Calculated properties

Q: What does HSE06+D3(BJ) give for Hg3Sb2Cl2 (P-1)?
A: The formation energy is -0.32 eV per atom.

Q: What does DFT (LDA) give for SnGaAlI6 (R3) (+1% [1-100] uniaxial strain) (remark: without LO-TO splitting)?
A: The highest zone-center phonon is 384 cm⁻¹.

Task: estimate the SG4 result for InPdPt (C2/m).
Answer: formation energy -0.47 eV per atom

Q: What does hybrid DFT (HSE06) give for InCuSc2 (P4/mmm)?
A: The density of states within about 0.2 eV of the Fermi level is 0.470 states/eV per atom and the mean Fermi velocity is 4.949 10⁵ m/s.

Task: estimate the DFT (r2SCAN) result for NbWMo2 (P4/mmm).
Answer: lattice constant a 4.509 Å, lattice constant c 3.186 Å, density 12.02 g/cm³ and mean distance to the nearest neighbour 2.760 Å

Q: What does DFT (r2SCAN) give for AuY2O2 (I4/mmm) (remark: without LO-TO splitting)?
A: The highest zone-center phonon is 539 cm⁻¹.

Q: What does SevenNet-l3i5 (machine-learned potential) give for Cr2Ta2C3 (C2/m) (+1% biaxial strain in the (010) plane)?
A: The volume is 11.0 Å³ per atom.

Q: What does PBEsol+U+SOC give for EuC2 (I4/mmm)?
A: The largest orbital moment on one atom, in size is 0.021 μB.

Task: estimate the DFT (PBEsol) result for ordered AlP0.75As0.25 (Amm2).
Answer: electron effective mass 0.30 electron masses

Q: What does DFT (r2SCAN) give for Cr2NbC2 (R-3m) (+1.5% [1-100] uniaxial strain)?
A: The lattice constant a is 3.003 Å, the density is 6.941 g/cm³ and the mean transverse strain is -0.375 %.

Q: What does vdW-DF-cx give for SnTi3 (Pm-3m) (+0.5% [111] uniaxial strain)?
A: The volume is 17.5 Å³ per atom.

Q: What does DFT (r2SCAN) give for Sc2NiAl (P4/mmm)?
A: The resistivity times mean free path, ρλ (in the basal plane) is 12.38 10⁻¹⁶ Ω m² and the resistivity times mean free path, ρλ (along c) is 39.39 10⁻¹⁶ Ω m².

Task: estimate the DFT (r2SCAN) result for In2Sc2AlN5 (R3m).
Answer: volume 11.3 Å³ per atom

Task: estimate the MVS result for GaIn4NAs4 (I-4).
Answer: hole mass (harmonic mean over directions) 0.181 m_e

Task: estimate the rVV10 result for WTa2GeSi5 (C2) (remark: doubtful: it includes the strain energy of another functional's geometry).
Answer: formation energy -0.18 eV per atom

Q: What does hybrid DFT (HSE06) give for K2TlAsCl6 (R3) (-0.8% biaxial strain in the (11-20) plane) (remark: without LO-TO splitting)?
A: The highest zone-center phonon is 260 cm⁻¹.

Task: estimate the hybrid DFT (HSE06) result for AgRuW2 (Cmmm) (remark: doubtful).
Answer: mean Fermi velocity 6.243 10⁵ m/s

Task: estimate the PET-OMat-S (machine-learned potential) result for Ga2InPAs2 (I-4m2).
Answer: lowest optical phonon at the zone centre (negative if imaginary) 56.14 cm⁻¹, mean lattice thermal conductivity at 300 K 15.32 W/(m K), lattice thermal conductivity across the c axis at 300 K 16.82 W/(m K), lattice thermal conductivity along the c axis at 300 K 12.31 W/(m K) and mean lattice thermal conductivity at 300 K with a single isotope of each element 15.43 W/(m K)

Q: What does r2SCAN+D3(BJ)-ATM give for InCuSr2O3S (P4/nmm)?
A: The volume is 16.1 Å³ per atom.

Task: estimate the HSE06+D3 result for BCl (P4_2/nmc) (under 1.5 GPa).
Answer: lattice constant a 7.870 Å, lattice constant c 5.224 Å, density 1.899 g/cm³, mean distance to the nearest neighbour 1.692 Å, shortest distance from B to its first shell of neighbours 1.674 Å and longest distance from B to its first shell of neighbours 1.709 Å
As measured, BCl (P42/nmc) at ambient pressure has a = 8.09, c = 5.45 Å (single crystal, single-crystal X-ray diffraction) and a density of 1.724 g/cm³ (single crystal, X-ray density, single-crystal X-ray diffraction).

Task: estimate the r2SCAN+rVV10 result for Ga3Al2P4Bi (R3m).
Answer: volume 22.2 Å³ per atom

Q: What does r2SCAN+SOC give for CuAl (Pm)?
A: The volume is 13.2 Å³ per atom.
Measurements on CuAl (C2/m) find a volume of 14.03 Å³/atom (diffraction).

Task: estimate the BLYP result for SrMgLa2 (Fm-3m).
Answer: bulk modulus 26 GPa

Task: estimate the DFT (PBEsol) result for Y3C (R-3c).
Answer: density of states within about 0.2 eV of the Fermi level 1.378 states/eV per atom